| crystal | symmetry | system | functional | remark | result | measured |
|---|---|---|---|---|---|---|
| cubic MnCo₃ | Pm3̄m, #221 | - | PBEsol | - | density of electronic states g(E) within roughly 0.2 eV on either side of the Fermi level 1.390 states/eV per atom; Fermi-surface average of v_F 2.708 10⁵ m/s; electron spin polarization in an energy window around E_F 32.59 %; largest local spin magnetic moment μ_spin 2.131 μ_B | Co0.75Mn0.25 (alloy, Fm-3m): ordered moment 0.6 μB (for Co, average moment) |
| alpha-GeTe | R3m | +0.8% biaxial strain in the (0001) plane | PBE | - | V/N 28.1 A^3/atom | unstrained GeTe (Fm-3m): volume 27.16 Å³/atom (diffraction) |
| rhombohedral MgS₂ | R3̄m, #166 | sheared by +3% between the [0001] and [11̄00] axes | PBEsol | doubtful | direction-averaged optical dielectric constant 6.281; isotropically averaged refractive index n(λ → ∞) 2.506 | - |
| ZrTiSn₂S₈ | - | two-dimensional (2D) nanosheet | PBE | - | E_vac − E_VBM 6.65 eV | - |
| Ba2BiTaO6 | R-3 | -1.6% biaxial strain in the (0001) plane | PBEsol | doubtful | elastic strain energy 5.708 meV atom⁻¹ | - |
| monoclinic Zn₈S₂Se₃Te₃ | Pm, #6 | -4.5% (001) biaxial strain, out-of-plane dimension fixed | GLLB-SC | - | directionally averaged hole effective mass (harmonic mean) 0.300 m₀ | - |
| monoclinic SrCrAlO₄ | C2, #5 | - | PBE+U | - | unit-cell edge length a 8.830 Å; b-axis lattice constant 5.509 Å; c 8.734 Å; conventional unit cell angle β 93.60 degrees | - |
| cubic CaTiO₃ | - | - | vdW-DF | - | V/N 12.0 A^3/atom | CaTiO3 (Pnma): volume 11.17 Å³/atom (diffraction) |
| orthorhombic TmEu₂Zn₄Ge₄ | Immm, #71 | - | PBE+U | - | V/N 20.5 A^3/atom | - |
| orthorhombic TaVN₂ | Imm2, #44 | - | MACE-MPA-0 (machine-learned potential) | - | V/N 9.9 A^3/atom | - |
| cubic AlAs | - | - | SCAN | - | electron effective mass m* 0.31 m₀ | electron mass 0.34 m_e (300 K, density-of-states, per valley) |
| trigonal Hf₂Si₆C₅Ge₃ | P3m1, #156 | - | PBE | - | unit-cell edge length a 3.266 Å; c 25.41 Å; ρ 5.685 g/cm^3; mean NN distance 2.058 Å | - |
| white tin (Sn) | - | - | revPBE+D3(BJ) | - | density of electronic states g(E) within roughly 0.2 eV on either side of the Fermi level 0.465 states/eV per atom; Fermi-surface average of v_F 12.93 10⁵ m/s | - |
| tetragonal Mg₂Cd₃O₅ | I4̄m2, #119 | pressurized to 12 GPa | PBE | - | V/N 13.5 A^3/atom | - |
| rhombohedral Co₄GeSi₃ | R3, #146 | pressurized to 4.5 GPa | PBE | - | V/N 11.0 A^3/atom | - |
| RuCo4Ni2 | Cm | - | PBEsol | - | formation energy per atom 0.08 eV/atom | - |
| GdScO3 | Pnma | +3% uniaxial strain along [100] | MS2 | - | net magnetic moment μ 1.40 μ_B/atom | - |
| monoclinic ScAlGa₂N₄ | Pm, #6 | - | PBE | - | ρ 4.565 g/cm^3; mean NN distance 1.948 Å; unit-cell edge length a 5.247 Å; b-axis lattice constant 3.267 Å; c 5.675 Å; conventional unit cell angle β 90.37 degrees | - |
| hexagonal CuIn | P6̄m2, #187 | - | PBEsol | doubtful | Fermi-surface average of v_F 10.18 10⁵ m/s | - |
| hexagonal Ti₃Pd₃GeSi₂ | P6̄2m, #189 | under biaxial strain of -2.4% in the (0001) plane | PET-OMat-S (machine-learned potential) | - | elastic strain energy 11.21 meV atom⁻¹; mean in-plane stress σ_∥ (positive = tensile) -5.313 GPa | - |
| Mn₂PBiS₆ | - | two-dimensional (2D) nanosheet | LDA | - | density of electronic states g(E) within roughly 0.2 eV on either side of the Fermi level 0.695 states/eV per atom; electron spin polarization in an energy window around E_F 21.76 %; largest local spin magnetic moment μ_spin 3.370 μ_B | - |
| orthorhombic SrCl₂ | Pnnm, #58 | - | HSE06@PBE | - | theoretical band gap 6.72 eV | SrCl2 (Fm-3m): band gap 7.5 eV |
| antiperovskite Sc₃InC | Pm3̄m, #221 | - | PET-OMat-S (machine-learned potential) | - | polycrystalline P-wave velocity 6.636 km/s; polycrystalline transverse sound velocity 4.184 km/s; Debye temperature Θ_D from the average sound velocity 514.5 K | - |
| monoclinic FeCdSb₂S₂ | Pm, #6 | - | LDA | - | formation energy per atom -0.28 eV/atom | - |